Simulation summary

With r²SCAN, we obtain for WAlO4 (Cmmm) (+1.5% uniaxial strain along [010]) a calculated VBM–CBM gap of 0.0 eV.

With GGA-PBEsol, we obtain for Fr2KInCl6 (Fm-3m, #225) a calculated VBM–CBM gap of 3.6 eV.

With GGA-PBEsol, we obtain for SrCdCr2O8 (I-4m2, #119) a min. optical phonon freq. at Γ (imag. as negative) of -59.50 cm-1.

Calculations on Co3IrN (Pm-3m, #221) with r²SCAN (remark: doubtful) yield an E_form of 0.1 eV per atom.

Calculations on TiVO4 (I-4m2, #119) (biaxial ε_∥ = -0.75%, (001) plane) with r²SCAN yield an average DOS within approximately ±0.2 eV of the Fermi level of 0.535 states/eV per atom, a spin polarisation near the Fermi level of 99.98 %, a highest spin magnetic moment among all atomic sites of 1.048 μ_B, an energy difference ΔE with respect to the unstrained lattice of 1.278 meV per atom and an average in-plane stress (σ_xx + σ_yy)/2 (tensile > 0) of -2.260 GPa.

With r²SCAN, we obtain for BeCuGaSe3 (Cc, #9) (biaxial ε_∥ = +1%, (001) plane) an energy difference ΔE with respect to the unstrained lattice of 1.919 meV per atom and an average in-plane stress (σ_xx + σ_yy)/2 (tensile > 0) of 1.543 GPa.

Calculations on CaNiSi2 (R-3m, #166) with TM yield an average DOS within approximately ±0.2 eV of the Fermi level of 0.292 states/eV per atom, an average band velocity magnitude at E_F of 6.873 10⁵ m/s and an energy difference ΔE with respect to the Cmcm phase of 3.85 meV per atom.

Calculations on TiHg (P4/nmm, #129) with PET-OMat-S (machine-learned potential) yield a volume per atom of 19 Å3/atom. Experimentally, TiHg (P4/mmm) has a volume of 18.29 Å³/atom (diffraction).